Calculated properties

r2SCAN+SOC run on HfAlC2(110) surface (P4/mmm, tetragonal), thickness t = 9.0 Å finished: theoretical electronic band gap = 0.00 eV
AM05 run on CrSi2-type niobium digermanide finished: D(E) averaged from about 0.4 eV below to about 0.4 eV above EF = 0.353 states/eV per atom
EAM (force field) run on CoCuAl12 (Cmmm, orthorhombic) finished: transverse acoustic velocity vT in polycrystalline form = 3.088 km s⁻¹, θD from elastic constants = 410.1 K
optB86b-vdW run on Pb2SnSeTe2(11-20) surface (P3m1, trigonal), thickness t = 6.7 Å (remark: doubtful: it includes the strain energy of another functional's geometry) finished: E_surf = 0.55 J/m2
PBEsol+U run on Bi2O2Te (I4/mmm) finished: D(E) averaged from about 0.4 eV below to about 0.4 eV above EF = 0.074 states/eV per atom
vdW-DF3-opt1 run on BaNiCu2(11-20) surface (R-3m, rhombohedral), thickness t = 4.2 Å (remark: doubtful: it includes the strain energy of another functional's geometry) finished: E_surf = 1.10 J/m2
LDA run on tetragonal GeS2 (I-42d) (remark: doubtful: it relaxed to a cell whose proportions differ from the given one's by over 8%) finished: polycrystalline shear modulus in the Voigt-Reuss-Hill approximation = 20.18 GPa, VRH Young's modulus = 49.51 GPa, elastic stiffness coefficient c11 = 50.97 GPa, elastic stiffness coefficient c12 = 4.50 GPa, elastic stiffness coefficient c13 = 33.44 GPa, elastic stiffness coefficient c33 = 62.09 GPa; vs measured: GeS2 (amorphous): shear modulus 8.9 GPa, Young's modulus 20 GPa
r²SCAN run on Ba2RhNi (R3m), (11-20) surface, 6.4 Å film (remark: doubtful) finished: net magnetic moment μ = 0.13 μB/atom
PBEsol+DMFT run on Mn3Pt2Ni5 (Pmmm, orthorhombic) finished: largest screened d-shell local moment in the paramagnetic phase = 3.649 Bohr magnetons, maximum short-time (τ = 0) d-shell moment = 3.784 Bohr magnetons
r2SCAN+SOC run on CaMgSn6 (P4/mmm, tetragonal) finished: D(E) averaged from about 0.4 eV below to about 0.4 eV above EF = 0.431 states/eV per atom
r²SCAN run on Zr2PdAl3(10-10) surface (P63/mmc, hexagonal), thickness t = 13.9 Å finished: D(E) averaged from about 0.2 eV below to about 0.2 eV above EF = 0.857 states/eV per atom
HSE run on Ga3AlAsSb3 (P1, triclinic) finished: theoretical max. energy gap near EF = 0.491 eV, theoretical energy gap between occupied and unoccupied states = 0.491 eV
LDA run on BaMoW2Se3 (P21/m, monoclinic) (remark: doubtful: it includes the strain energy of another functional's geometry) finished: formation energy = -0.72 eV atom⁻¹
sX-LDA run on BeHg2PbS4 (P-42m, tetragonal) finished: median ħω of optical transitions = 4.964 eV
r2SCAN50 run on orthorhombic copper germanate, Sb atom occupying a Ge lattice site, 25% Sb doping (remark: not the ground state; doubtful: the moment doesn't fit the electron count, so bands are partly filled on this k-mesh) finished: theoretical max. energy gap near EF = 3.492 eV, theoretical energy gap between occupied and unoccupied states = 0.000 eV, cell spin magnetic moment = 3.5 Bohr magnetons, largest local spin magnetic moment μ_spin = 0.870 Bohr magnetons; vs measured: undoped CuGeO3 (Pmma): optical gap 3.5 eV (roughly, at an unstated temperature, from the absorption edge)
PET-MAD-S 1.6 (machine-learned potential) run on MgPb4S4Se (Imm2) (remark: without LO-TO splitting) finished: highest optical phonon frequency at Γ = 272 cm⁻¹
MEAM (force field) run on Mn3Fe3Ni4 (P4/mmm) finished: polycrystalline shear modulus in the Voigt-Reuss-Hill approximation = 60.81 GPa, VRH Young's modulus = 162.6 GPa, elastic stiffness coefficient c11 = 293.4 GPa, elastic stiffness coefficient c12 = 81.26 GPa, elastic stiffness coefficient c13 = 120.9 GPa, elastic stiffness coefficient c33 = 262.2 GPa
WC run on NaCu3ZrSe2S2 (Cmm2) finished: hole effective mass mh* harmonically averaged over directions = 0.785 m_e
MACE-MPA-0 (machine-learned potential) run on Ir2NiGe4 (C2/m, monoclinic) (remark: without LO-TO splitting) finished: highest optical phonon frequency at Γ = 245 cm⁻¹
r2SCAN+D3(BJ) run on ScIBr (P21/m), S substituting for Br, 1 in 8 finished: a = 6.725 Å, b = 3.892 Å, unit-cell edge length c = 6.841 Å, ⟨dNN⟩ (dopant site, 3-fold coordination) = 2.479 Å, atomic volume change ΔΩ/Ω0 = -0.126 %
HSE run on BaRh4SO7 (Cm, monoclinic), mid pair finished: theoretical max. energy gap near EF = 1.842 eV, theoretical energy gap between occupied and unoccupied states = 0.202 eV
r2SCAN+D3(BJ) run on Zr2PS2 (R-3m, rhombohedral), 2D sheet, thickness 1 layer finished: formation energy = -1.68 eV atom⁻¹
r²SCAN run on V2PdCu (P4/mmm, tetragonal), neutral vacant Cu site, 32 atoms per supercell finished: D(E) averaged from about 0.4 eV below to about 0.4 eV above EF = 0.978 states/eV per atom
r²SCAN run on BaPt2InSn (P-1), neutral C interstitial, 30-atom cell, from the pure elements finished: E_f = 2.16 eV
PBEsol+DMFT run on iron diboride(10-10) surface (P63/mmc, hexagonal), thickness t = 9.6 Å finished: largest screened d-shell local moment in the paramagnetic phase = 0.741 Bohr magnetons, maximum short-time (τ = 0) d-shell moment = 1.821 Bohr magnetons, mass enhancement m*/m = 1.675
HISS run on ordered Sn0.375Si0.125Ge0.5 (Cm, monoclinic), neutral vacant Ge site (site 1 of 8), 48 atoms per supercell (remark: doubtful: a label or description may not fit the structure that was computed) finished: D(E) averaged from about 0.4 eV below to about 0.4 eV above EF = 0.119 states/eV per atom
GGA-PBEsol run on NbWCo6 (P-6m2, hexagonal), Fe atom occupying a Co lattice site (site 1 of 2), on 1 of 18 sublattice sites finished: a = 5.069 Å, unit-cell edge length c = 4.070 Å, ⟨dNN⟩ (dopant site, 12-fold coordination) = 2.514 Å, atomic volume change ΔΩ/Ω0 = 0.087 %
r²SCAN run on Ru5Rh3Pt2 (P3m1, trigonal) finished: D(E) averaged from about 0.4 eV below to about 0.4 eV above EF = 1.140 states/eV per atom
HSE run on Pt5Al3 (Pbam, orthorhombic), Au atom occupying a Pt lattice site (next to 5 Al and 7 Pt), on 1 of 20 sublattice sites finished: D(E) averaged from about 0.4 eV below to about 0.4 eV above EF = 0.252 states/eV per atom
r²SCAN run on HfZr3MoC5 (R3m, rhombohedral), B atom occupying a C lattice site (site 3 of 5), on 1 of 15 sublattice sites finished: a = 3.274 Å, unit-cell edge length c = 40.11 Å, ⟨dNN⟩ (dopant site, 6-fold coordination) = 2.374 Å, atomic volume change ΔΩ/Ω0 = 0.795 %
r²SCAN run on Ba2SrMnS4O2 (I4/mmm) finished: net magnetic moment μ = 0.12 μB/atom
r²SCAN run on americium antimonide (R-3m, rhombohedral), Ga atom occupying a Sb lattice site, on 1 of 14 sublattice sites (remark: doubtful: it includes the strain energy of another functional's geometry) finished: ΔE_sub = 1.96 eV